Calculations on Al5PSb4 in R3m with PET-OMat-S (machine-learned potential) yield a shear modulus (VRH average) of 29.35 GPa, an E_VRH of 74.31 GPa, a c11 of 95.62 GPa, a c12 of 33.80 GPa, a c13 of 27.27 GPa and a c33 of 107.9 GPa.
With DFT (PBEsol), we obtain for HfTiO4 in I41md (remark: doubtful: it includes the strain energy of another functional's geometry) an E_form of -3.38 eV atom⁻¹. Measurements on HfTiO4 (orthorhombic alpha-PbO2 type, disordered, Pbcn) find a formation enthalpy of -2034 kJ/mol, or -3.513 eV/atom (powder, 298 K, oxide-melt solution calorimetry with tabulated oxide enthalpies).
Calculations on Cu5Cd in P6/mmm, No. 191 with DFT (PBE) yield an average DOS within approximately ±0.2 eV of the Fermi level of 0.350 states/eV per atom.
With r2SCAN meta-GGA, we obtain for AlBiLaScO6 in R3, No. 146 an electron effective mass m* of 0.48 m₀.
With PET-OMat-S (machine-learned potential), we obtain for Ni3Pt3GeSi2 in I-4m2, No. 119 an incompressibility of 173 GPa.
Calculations on rock-salt BaSe with PET-OMAD-S (machine-learned potential) yield a shear modulus (VRH average) of 20.59 GPa, an E_VRH of 52.54 GPa, a c11 of 89.51 GPa, a c12 of 13.88 GPa, a c44 of 13.37 GPa and a VRH Poisson's ratio of 0.276.
With DFT (PBEsol), we obtain for Fe2Si3 in P-4c2, No. 116 ((001) plane strained biaxially by +0.75%) a ΔE vs. the undeformed cell of 1.658 meV atom⁻¹ and a mean in-plane stress (negative in compression) of 3.083 GPa.
Calculations on BaMg2Sb2 in P-3m1 with MACE-MPA-0 (machine-learned potential) yield a c44 of 27.97 GPa, a VRH Poisson's ratio of 0.252, a vL (polycrystal) of 3.991 km s⁻¹, a speed of sound (shear waves, polycrystal) of 2.299 km s⁻¹ and an elastic Debye temperature θD of 237.7 K.
Calculations on NiCo3Fe2 in Cm, No. 8 (biaxially strained by +2.25% in the (100) plane, cell otherwise fixed) with EAM (force field) yield a ΔE vs. the undeformed cell of 13.60 meV atom⁻¹ and a mean in-plane stress (negative in compression) of 8.107 GPa.
Calculations on WNbS2Se2 in Pm, No. 6 (uniaxially strained by +1.5% along [010]) with PBE+D3(BJ) yield a longest center-to-vertex distance in the S coordination polyhedron of 2.446 Å and an average transverse strain of -0.297 %.
Calculations on ZnCaO2 in P3m1, No. 156 with DFT (PBEsol) yield an E_form of -2.10 eV atom⁻¹.
Calculations on Cu5Ni3Pt2 in C2/m, No. 12 (uniaxially strained by +3% along [100]) with DFT (PBE) yield a unit-cell parameter a of 4.604 Å, a unit-cell parameter b of 12.92 Å, a lattice parameter c of 4.511 Å, a crystallographic density Dx of 11.68 g/cc, an avg. NN distance rNN of 2.548 Å and a distance from nickel to the closest atom in its first coordination shell of 2.547 Å.
Calculations on BiI in P63/mmc with DFT (PBE) yield an average Fermi velocity of 4.479 10⁵ m/s.
With DFT (PBEsol), we obtain for GaScO3 in R3c, No. 161 a volume per atom of 10.7 Å³/atom.
With PET-OMat-S (machine-learned potential), we obtain for zinc-blende HgSe in F-43m (+1.2% biaxial strain in the (001) plane) a lowest q = 0 optical phonon frequency ν_opt (minus sign if imaginary) of 109.8 cm^-1.
With DFT-LDA, we obtain for Hg4S3Te in Cm, No. 8 (P = 4 GPa) a calculated VBM–CBM gap of 0.00 eV.
Calculations on NiIrTi2Si2 in P2_1/m, No. 11 with PET-OMat-S (machine-learned potential) yield a volume per atom of 14.0 Å³/atom.
With PET-OMAD-S (machine-learned potential), we obtain for W2ZrN3 in P-3m1, No. 164 an incompressibility of 338 GPa.
Calculations on K2NiF4-type Ca2SiO4 ((110) plane strained biaxially by -1%) with DFT-LDA yield an electron effective mass m* of 0.60 m₀.
With r2SCAN meta-GGA, we obtain for AlIn3P4 in P-43m, No. 215 ((001) plane strained biaxially by -2.4%) a volume per atom of 23.7 Å³/atom.
With PET-OMat-S (machine-learned potential), we obtain for MnS in R-3m, No. 166 (biaxially strained by -2.25% in the (0001) plane, cell otherwise fixed) a maximum phonon frequency at Γ (simulation cell) of 287.1 cm^-1.
Calculations on Li2MnF6 in P-3m1 (+2% biaxial strain in the (0001) plane) with DFT (PBE) yield a calculated VBM–CBM gap of 2.50 eV.
With vdW-DF-cx, we obtain for NbSbCl in P3m1, No. 156 a volume per atom of 22.3 Å³/atom.
With PET-OMAD-S (machine-learned potential), we obtain for Li5PS4Cl2 in Amm2, No. 38 a volume per atom of 18.1 Å³/atom.
With DFT-LDA, we obtain for SiGe in P6_3mc, No. 186 ((0001) plane strained biaxially by -3%) a lowest q = 0 optical phonon frequency ν_opt (minus sign if imaginary) of 53.94 cm^-1.
With LAK, we obtain for SnVO4 in Cmmm, No. 65 a highest spin moment of any atom of 1.026 Bohr magnetons.
Calculations on BiSnCuAu in P3m1, No. 156 with PET-OMat-S (machine-learned potential) yield a volume per atom of 22.9 Å³/atom.
Calculations on NiCl2 in P-3m1 (at 3 GPa) with DFT-LDA yield a highest spin moment of any atom of 1.403 Bohr magnetons. In experiments on NiCl2 (R-3m) at ambient pressure, the ordered moment is 2.11 μB (for Ni).
With DFT (PBE), we obtain for gamma-CuTi in P4/nmm, No. 129 (-3% uniaxial deformation along [001], cell otherwise fixed) an average DOS within approximately ±0.2 eV of the Fermi level of 0.587 states/eV per atom, an average Fermi velocity of 3.699 10⁵ m/s, a ΔE vs. the undeformed cell of 9.728 meV atom⁻¹ and a uniaxial stress (+ tensile, − compressive) of -6.430 GPa.
With PBE+U, we obtain for Fe2Cs3O4 in Cmcm, No. 63 a volume per atom of 22.4 Å³/atom.
Calculations on cubic HfPbO3 with DFT (PBE) yield a shear modulus (VRH average) of 91.69 GPa, an E_VRH of 233.0 GPa, a c11 of 319.2 GPa, a c12 of 94.13 GPa and a c44 of 79.94 GPa.
With PBE+U, we obtain for TaSbO5 in C2/m, No. 12 a volume per atom of 14.4 Å³/atom.